{"formula": "δ-VN", "xc": "GGA-PBE", "stiffness matrix element C44 [GPa]": 130.8, "Poisson's ratio (Voigt–Reuss–Hill average)": 0.280, "v_L (polycrystal) [km/s]": 9.295, "transverse sound velocity v_t of the polycrystalline aggregate [km/s]": 5.142, "Debye characteristic temperature from elastic data [K]": 828.6, "experiment": "Debye temperature 420 K (B1, calorimetric, computed per mole of metal atoms, not per mole of all atoms, low-temperature specific heat); VN (Fm-3m): Poisson's ratio 0.256 (film, VRH average of measured elastic constants); VN (cubic, Fm-3m): C44 132 GPa (epitaxial single-crystal film on MgO(001), 2.6 um thick, SAW velocity directional variation)"}
{"formula": "AlN", "xc": "SevenNet-0 (machine-learned potential)", "stiffness matrix element C44 [GPa]": 98.57, "experiment": "C44 118 GPa (hexagonal, single crystal, 298 K)"}
{"formula": "Pt", "xc": "GGA-PBE", "stiffness matrix element C44 [GPa]": 66.21, "Poisson's ratio (Voigt–Reuss–Hill average)": 0.395, "v_L (polycrystal) [km/s]": 3.956, "transverse sound velocity v_t of the polycrystalline aggregate [km/s]": 1.650, "Debye characteristic temperature from elastic data [K]": 222.2, "experiment": "C44 76.5 GPa (fcc), Poisson's ratio 0.38 (polycrystal, 295 K), longitudinal speed of sound 4080 m/s (fcc, 293 K), transverse speed of sound 1.67 km/s (298 K), Debye temperature 240 K (compiled low-temperature limit)"}
{"formula": "FeNi9", "sg": "P-6m2", "xc": "PET-OMat-S (machine-learned potential)", "stiffness matrix element C44 [GPa]": 59.35}
{"formula": "ZrTa2Nb2N5", "sg": "R3m", "xc": "PET-OMat-S (machine-learned potential)", "stiffness matrix element C44 [GPa]": 151.6}
{"formula": "K2TaSbO6", "sg": "P4/mmm", "xc": "PET-MAD-S 1.6 (machine-learned potential)", "stiffness matrix element C44 [GPa]": 107.0, "Poisson's ratio (Voigt–Reuss–Hill average)": 0.209, "v_L (polycrystal) [km/s]": 7.444, "transverse sound velocity v_t of the polycrystalline aggregate [km/s]": 4.517, "Debye characteristic temperature from elastic data [K]": 638.2}
{"formula": "Al2NP", "sg": "R3m", "xc": "SevenNet-0 (machine-learned potential)", "stiffness matrix element C44 [GPa]": 38.41, "Poisson's ratio (Voigt–Reuss–Hill average)": 0.316, "H_V (empirical estimate) [GPa]": 5.369, "v_L (polycrystal) [km/s]": 6.915, "transverse sound velocity v_t of the polycrystalline aggregate [km/s]": 3.586, "Debye characteristic temperature from elastic data [K]": 486.1}
{"formula": "Ga2CS", "sg": "P3m1", "xc": "PET-OMat-S (machine-learned potential)", "stiffness matrix element C44 [GPa]": 30.49, "Poisson's ratio (Voigt–Reuss–Hill average)": 0.233, "v_L (polycrystal) [km/s]": 5.549, "transverse sound velocity v_t of the polycrystalline aggregate [km/s]": 3.273, "Debye characteristic temperature from elastic data [K]": 424.1}
{"formula": "Be3CaO4", "sg": "I-42m", "xc": "PET-OMat-S (machine-learned potential)", "stiffness matrix element C44 [GPa]": 51.23, "Poisson's ratio (Voigt–Reuss–Hill average)": 0.366, "v_L (polycrystal) [km/s]": 8.031, "transverse sound velocity v_t of the polycrystalline aggregate [km/s]": 3.688, "Debye characteristic temperature from elastic data [K]": 595.2}
{"formula": "ordered Hg0.5Zn0.5S", "sg": "P3m1", "xc": "MACE-MPA-0 (machine-learned potential)", "stiffness matrix element C44 [GPa]": 18.42, "Poisson's ratio (Voigt–Reuss–Hill average)": 0.336, "v_L (polycrystal) [km/s]": 3.798, "transverse sound velocity v_t of the polycrystalline aggregate [km/s]": 1.887, "Debye characteristic temperature from elastic data [K]": 220.4}
{"formula": "Ge6Si5C", "sg": "P3m1", "xc": "SevenNet-0 (machine-learned potential)", "stiffness matrix element C44 [GPa]": 34.16}
{"formula": "Sn2P", "sg": "I4_1/amd", "xc": "MACE-MPA-0 (machine-learned potential)", "stiffness matrix element C44 [GPa]": 12.51}
{"formula": "Au", "xc": "GGA-PBEsol", "stiffness matrix element C44 [GPa]": 35.22, "experiment": "C44 42 GPa (fcc, 298 K)"}
{"formula": "Mn3Fe3Ge2", "sg": "R-3m", "xc": "SevenNet-l3i5 (machine-learned potential)", "stiffness matrix element C44 [GPa]": 60.88, "Poisson's ratio (Voigt–Reuss–Hill average)": 0.337, "v_L (polycrystal) [km/s]": 5.849, "transverse sound velocity v_t of the polycrystalline aggregate [km/s]": 2.901, "Debye characteristic temperature from elastic data [K]": 425.2}
{"formula": "Al", "xc": "GGA-PBEsol", "stiffness matrix element C44 [GPa]": 38.81, "experiment": "C44 28.3 GPa (at room temperature, on a single crystal)"}
{"formula": "Sn3Si2C", "sg": "I-4m2", "xc": "SevenNet-l3i5 (machine-learned potential)", "stiffness matrix element C44 [GPa]": 33.42, "Poisson's ratio (Voigt–Reuss–Hill average)": 0.326, "H_V (empirical estimate) [GPa]": 3.777, "v_L (polycrystal) [km/s]": 4.388, "transverse sound velocity v_t of the polycrystalline aggregate [km/s]": 2.231, "Debye characteristic temperature from elastic data [K]": 260.4}